Simulation summary

1. Mn3ZnTe4 (space group P-3m1), at the lattice parameters of CdMn3Te4: GGA-PBEsol average DOS within approximately ±0.2 eV of the Fermi level 0.657 states/eV per atom, spin polarization P close to the Fermi level -4.52 %, largest local spin magnetic moment μ_spin 3.799 μ_B
2. MnP-type FeAs (space group Pnma), at 5 GPa: GGA-PBE (remark: doubtful) average DOS within approximately ±0.2 eV of the Fermi level 0.283 states/eV per atom
3. Ag2Mg3P2S (space group P4/mmm): r2SCAN+D4 average DOS within approximately ±0.2 eV of the Fermi level 0.342 states/eV per atom
4. NbWZrC3 (space group P3m1): r²SCAN average DOS within approximately ±0.2 eV of the Fermi level 0.344 states/eV per atom
5. YAgGe (space group P-62m), -2% uniaxial strain along [11-20]: SCAN (remark: doubtful: the k-mesh, or the interpolation on it, may be too coarse) average DOS within approximately ±0.2 eV of the Fermi level 0.119 states/eV per atom
6. NbTa2Si6 (space group C222): optB88-vdW average DOS within approximately ±0.2 eV of the Fermi level 0.343 states/eV per atom
7. SnVS2Se2, isolated sheet, +0.75% in-plane uniaxial strain perpendicular to the shortest lattice vector: AM05 average DOS within approximately ±0.2 eV of the Fermi level 0.500 states/eV per atom, spin polarization P close to the Fermi level 53.60 %, largest local spin magnetic moment μ_spin 0.923 μ_B
8. TiHfSe4 (space group Cmmm): DFT-LDA average DOS within approximately ±0.2 eV of the Fermi level 0.151 states/eV per atom
9. WNbS4 (space group P-6m2), +2% [11-20] uniaxial strain, lateral dimensions fixed: PBE+D3(BJ) average DOS within approximately ±0.2 eV of the Fermi level 0.434 states/eV per atom, strain energy 4.656 meV per atom, σ_uniaxial (tensile > 0) 4.078 GPa
10. CSi7 (space group R3): GFN1-xTB (tight binding) average DOS within approximately ±0.2 eV of the Fermi level 0.141 states/eV per atom
11. fcc Sn, -1.2% uniaxial deformation along [111]: RPBE+SOC average DOS within approximately ±0.2 eV of the Fermi level 0.524 states/eV per atom, mean Fermi velocity ⟨vF⟩ 14.85 10⁵ m/s
12. L10 PtCo: GGA-PBEsol average DOS within approximately ±0.2 eV of the Fermi level 1.106 states/eV per atom, mean Fermi velocity ⟨vF⟩ 3.952 10⁵ m/s, spin polarization P close to the Fermi level -61.51 %, largest local spin magnetic moment μ_spin 1.827 μ_B, Drude plasma energy ħω_p averaged over directions 7.068 eV, ħω_p,ab 7.286 eV [observed: ordered moment = 1.7 μB (for Co, on a powder)]
13. Ta3SiC4 (space group P-43m): DFT-LDA average DOS within approximately ±0.2 eV of the Fermi level 0.520 states/eV per atom
14. HfZr3Si4 (space group Pmm2), on the lattice of HfTi3Si4: GGA-PBE average DOS within approximately ±0.2 eV of the Fermi level 0.418 states/eV per atom
15. TaLuS2Se2, isolated sheet, biaxial strain ε∥ = -0.5%: GGA-PBEsol average DOS within approximately ±0.2 eV of the Fermi level 0.144 states/eV per atom, strain energy 0.507 meV per atom, avg. in-plane σ2D (tension > 0) -0.357 N/m
16. NbTa5Sb2 (space group P-4m2), biaxially strained by -2% in the (001) plane: LAK average DOS within approximately ±0.2 eV of the Fermi level 0.323 states/eV per atom, strain energy 21.27 meV per atom, half-trace of the in-plane stress tensor (compression negative) -9.217 GPa
17. NbAs (space group P63/mmc): r²SCAN average DOS within approximately ±0.2 eV of the Fermi level 0.530 states/eV per atom, mean Fermi velocity ⟨vF⟩ 2.643 10⁵ m/s
18. BaSi2 (space group P6/mmm), under 1 GPa pressure: GGA-PBE average DOS within approximately ±0.2 eV of the Fermi level 0.601 states/eV per atom
19. tetragonal RuSrO3 (space group I4/mcm), +0.75% uniaxial deformation along [100]: GGA-PBEsol average DOS within approximately ±0.2 eV of the Fermi level 0.542 states/eV per atom, spin polarization P close to the Fermi level -20.19 %, largest local spin magnetic moment μ_spin 0.858 μ_B, strain energy 0.359 meV per atom, σ_uniaxial (tensile > 0) 1.391 GPa [observed: unstrained RuSrO3 (perovskite, Pnma): ordered moment = 1.4 μB (for Ru, neutron diffraction)]
20. AlGaHg2O4 (space group P-3m1): SCAN (remark: doubtful) average DOS within approximately ±0.2 eV of the Fermi level 0.447 states/eV per atom
21. NiCo2Si6 (space group Immm): WC+SOC average DOS within approximately ±0.2 eV of the Fermi level 0.234 states/eV per atom
22. AlCuAg2 (space group P3m1), under 2.5 GPa pressure: GGA-PBEsol average DOS within approximately ±0.2 eV of the Fermi level 0.206 states/eV per atom, mean Fermi velocity ⟨vF⟩ 9.908 10⁵ m/s
23. In3Cu2 (space group C2/m), under 7.5 GPa pressure: DFT-LDA average DOS within approximately ±0.2 eV of the Fermi level 0.326 states/eV per atom
24. Pb (space group Fm-3m): WC average DOS within approximately ±0.2 eV of the Fermi level 0.492 states/eV per atom, mean Fermi velocity ⟨vF⟩ 14.35 10⁵ m/s, elastic constant C12 42.09 GPa [observed: C12 = 41 GPa (fcc, single crystal)]